cubic actinium manganese oxide AcMnO₃ in Pm3̄m, no. 221 / r²SCAN / V/N 12.4 Å³/atom
CsZr2(AsO4)3 in R-3c / HSE / V/N 16.5 Å³/atom
triclinic Al₂Si₄O₁₀(O₂) in P1̄, no. 2 / r²SCAN+rVV10 / V/N 11.9 Å³/atom
rhombohedral nickel titanium sulfide NiTi₃S₆ in R3̄, no. 148 / r²SCAN / V/N 17.2 Å³/atom [expt.: volume 16.95 Å³/atom (diffraction)]
RbNa2CrO4 in P21/m / r²SCAN+U / V/N 15.7 Å³/atom
rhombohedral CrGeSe₃ in R3̄, no. 148 / r²SCAN+rVV10 / V/N 22.6 Å³/atom
hexagonal Zr-Pb-Sn compound Zr₅Pb₃Sn in P6₃/mcm, no. 193 / r²SCAN / V/N 23.1 Å³/atom
tetragonal Cu₅GeP in P4/mmm, no. 123 / r²SCAN / V/N 12.9 Å³/atom
Li2SeO4 in R-3 / r²SCAN / V/N 12.5 Å³/atom [expt.: volume 12.41 Å³/atom (diffraction)]
trigonal strontium zinc phosphide SrZn₂P₂ in P3̄m1, no. 164 / HSE / V/N 20.7 Å³/atom
cubic hafnium vanadium oxide HfV₂O₇ in Pa3̄, no. 205 / r²SCAN / V/N 17.5 Å³/atom [expt.: volume 16.77 Å³/atom (diffraction)]
orthorhombic Y-Co-Cu compound Y₄Co₃Cu in Pmm2, no. 25 / r²SCAN / V/N 21.1 Å³/atom
Li2YSi2 in I4/mmm / r²SCAN+rVV10 / V/N 17.9 Å³/atom
monoclinic Ti₄CN in P2₁/c, no. 14 / r²SCAN+rVV10 / V/N 12.6 Å³/atom
orthorhombic Ca-Rh-In compound CaRhIn in Pnma, no. 62 / r²SCAN / V/N 21.8 Å³/atom
ThMn4Al8 in I4/mmm / r²SCAN / V/N 16.0 Å³/atom